First-principles data

At the PBE+D3(BJ) level, WMo2ReSe8 (space group P-6m2) (-1% biaxial strain in the (0001) plane) shows a unit-cell edge length a of 3.235 Å, a c of 25.48 Å, a theoretical density of 8.583 g/cm³, an average nearest-neighbor distance of 2.523 Å, a minimum first-shell distance around W of 2.527 Å and a maximum distance from W to its first-shell neighbors of 2.527 Å. At the r2SCAN level, Nb4TiZrN6 (space group No. 5) (at a pressure of 6 GPa) shows a unit-cell edge length a of 5.455 Å, a b lattice parameter of 9.151 Å, a c of 5.347 Å, a theoretical density of 7.780 g/cm³, an average nearest-neighbor distance of 2.144 Å and a minimum first-shell distance around Ti of 2.111 Å. According to PBEsol, ZnCuMg (space group No. 74) has a unit-cell edge length a of 4.994 Å, a b lattice parameter of 5.040 Å, a c of 7.023 Å, a theoretical density of 5.758 g/cm³, an average nearest-neighbor distance of 2.631 Å and a minimum first-shell distance around Mg of 2.901 Å. According to PBE, B1 PbS has a unit-cell edge length a of 5.999 Å, a theoretical density of 7.360 g/cm³ and an average nearest-neighbor distance of 3.000 Å. As measured, PbS (Fm-3m) has a = 5.94 Å (cubic) and a density of 7.5 g/cm³ (300 K). According to PBE, CuRh (space group No. 51) (uniaxial strain ∥ [010]: -1.2%) has a unit-cell edge length a of 4.354 Å, a b lattice parameter of 2.653 Å, a c of 4.588 Å, a theoretical density of 10.43 g/cm³, an average nearest-neighbor distance of 2.606 Å and a minimum first-shell distance around Cu of 2.597 Å. At the r2SCAN level, In3Ga2ScN6 (space group No. 12) (uniaxial strain ∥ [001]: +1%) shows a unit-cell edge length a of 5.508 Å, a b lattice parameter of 9.529 Å, a c of 5.573 Å, a theoretical density of 7.388 g/cm³, an average nearest-neighbor distance of 2.200 Å and a minimum first-shell distance around Ga of 2.165 Å. At the PBE level, Mg8S4Se3Te (space group No. 156) (biaxial ε_∥ = +0.75%, (0001) plane) shows a unit-cell edge length a of 4.205 Å, a c of 27.14 Å, a theoretical density of 2.746 g/cm³, an average nearest-neighbor distance of 2.524 Å, a minimum first-shell distance around S of 2.452 Å and a maximum distance from S to its first-shell neighbors of 2.531 Å. According to PBE, HgSiSb2 (space group No. 160) (at a pressure of 1.5 GPa) has a unit-cell edge length a of 4.457 Å, a c of 21.76 Å, a theoretical density of 6.286 g/cm³, an average nearest-neighbor distance of 2.647 Å, a minimum first-shell distance around Sb of 2.558 Å and a maximum distance from Sb to its first-shell neighbors of 2.831 Å. At the PBEsol level, AlGa4BN6 (space group No. 156) shows a unit-cell edge length a of 3.086 Å, a c of 15.03 Å, a theoretical density of 5.366 g/cm³ and an average nearest-neighbor distance of 1.834 Å. According to PBE, C (space group No. 148) (at a pressure of 2.5 GPa) has a unit-cell edge length a of 6.344 Å, a c of 3.864 Å, a theoretical density of 3.554 g/cm³, an average nearest-neighbor distance of 1.495 Å and a mean distance between the carbon site and the 4 closest atoms of 1.585 Å. In experiments on C (phase not stated) at ambient pressure, the density is 3.52 g/cm³ (denser of two forms listed). At the r2SCAN level, In5P2Sb3 (space group No. 44) (uniaxial strain ∥ [010]: +2%) shows a unit-cell edge length a of 4.452 Å, a b lattice parameter of 22.67 Å, a c of 6.219 Å, a theoretical density of 5.298 g/cm³, an average nearest-neighbor distance of 2.657 Å and a minimum first-shell distance around P of 2.574 Å. At the PBEsol level, CoIrLu2C2 (space group No. 47) shows a unit-cell edge length a of 3.563 Å, a b lattice parameter of 3.789 Å, a c of 6.431 Å, a theoretical density of 11.96 g/cm³ and an average nearest-neighbor distance of 2.033 Å. According to PBE, B2 ZnAg has a unit-cell edge length a of 3.183 Å, a theoretical density of 8.924 g/cm³ and an average nearest-neighbor distance of 2.756 Å. Measurements on it find a = 3.162 Å (CsCl type (B2)). According to PBE+D3(BJ), GaInSSe (space group No. 156) has a unit-cell edge length a of 3.817 Å, a c of 16.00 Å, a theoretical density of 4.861 g/cm³, an average nearest-neighbor distance of 2.505 Å, a minimum first-shell distance around Se of 2.493 Å and a maximum distance from Se to its first-shell neighbors of 2.611 Å. At the PBEsol level, PtMn3 (space group No. 115) shows a unit-cell edge length a of 3.660 Å, a c of 3.761 Å, a theoretical density of 11.86 g/cm³ and an average nearest-neighbor distance of 2.572 Å. At the PBE level, L12 MgAg3 (space group Pm-3m) shows a unit-cell edge length a of 4.161 Å, a theoretical density of 8.018 g/cm³ and an average nearest-neighbor distance of 2.942 Å. When MgAg3 (Pm-3m) is measured, a = 4.109 Å (diffraction). According to PBE, Pb3SnSe4 (space group No. 65) (biaxial ε_∥ = +0.75%, (001) plane) has a unit-cell edge length a of 8.796 Å, a b lattice parameter of 12.42 Å, a c of 4.334 Å, a theoretical density of 7.406 g/cm³, an average nearest-neighbor distance of 3.076 Å and a minimum first-shell distance around Se of 3.055 Å. At the PBE level, beta-Si3N4 (space group P63/m) (-0.5% uniaxial strain along [0001]) shows a unit-cell edge length a of 7.668 Å, a c of 2.911 Å, a theoretical density of 3.144 g/cm³, an average nearest-neighbor distance of 1.743 Å, a minimum first-shell distance around Si of 1.742 Å and a maximum distance from Si to its first-shell neighbors of 1.747 Å. As measured, unstrained Si3N4 (β (hP14), P63/m) has a = 7.608, c = 2.911 Å. As measured, unstrained Si3N4 (β, P63/m) has a density of 3.1 g/cm³ (ceramic, hot-pressed). At the PBE level, alpha-cristobalite-like CO2 (uniaxial strain ∥ [001]: +0.5%) shows a unit-cell edge length a of 4.072 Å, a c of 5.683 Å, a theoretical density of 3.102 g/cm³, an average nearest-neighbor distance of 1.381 Å, a minimum first-shell distance around C of 1.381 Å and a maximum distance from C to its first-shell neighbors of 1.431 Å. In the lab, unstrained CO2 (dry ice, Pa-3) shows a density of 1560 kg/m³. At the LDA level, CaCuO2 (space group P4/mmm) (+3.6% biaxial strain in the (001) plane) shows a unit-cell edge length a of 3.922 Å, a c of 3.059 Å, a theoretical density of 4.787 g/cm³, an average nearest-neighbor distance of 2.092 Å, a minimum first-shell distance around Ca of 2.487 Å and a maximum distance from Ca to its first-shell neighbors of 2.487 Å. In the lab, unstrained CaCuO2 (tetragonal, P4/mmm) shows a = 3.85, c = 3.16 Å. At the PBEsol level, Co4V3TiSi4 (space group No. 6) (uniaxial strain ∥ [100]: -1.6%) shows a unit-cell edge length a of 5.834 Å, a b lattice parameter of 3.583 Å, a c of 6.788 Å, a theoretical density of 6.422 g/cm³, an average nearest-neighbor distance of 2.321 Å and a minimum first-shell distance around Si of 2.223 Å. At the PBEsol level, Cd2Zn2S3Se (space group P3m1) (+2.4% uniaxial strain along [1-100]) shows a unit-cell edge length a of 4.038 Å, a c of 13.19 Å, a theoretical density of 4.814 g/cm³, an average nearest-neighbor distance of 2.408 Å, a minimum first-shell distance around Zn of 2.318 Å and a maximum distance from Zn to its first-shell neighbors of 2.436 Å. At the LDA level, TaPbSe2 (space group P-6m2) (-2% uniaxial strain along [11-20]) shows a unit-cell edge length a of 3.396 Å, a c of 9.308 Å, a theoretical density of 9.886 g/cm³, an average nearest-neighbor distance of 2.665 Å, a minimum first-shell distance around Ta of 2.557 Å and a maximum distance from Ta to its first-shell neighbors of 2.572 Å. Measurements on unstrained TaPbSe2 (P-6m2) find a = 3.447, c = 9.353 Å (295 K, powder X-ray diffraction). According to PBEsol, CdMg3O4 (space group No. 221) (at a pressure of 3 GPa) has a unit-cell edge length a of 4.368 Å, a theoretical density of 4.967 g/cm³, an average nearest-neighbor distance of 2.184 Å, a minimum first-shell distance around Mg of 2.184 Å, a maximum distance from Mg to its first-shell neighbors of 2.184 Å and a (V − V_0)/V_0 of -1.845 %.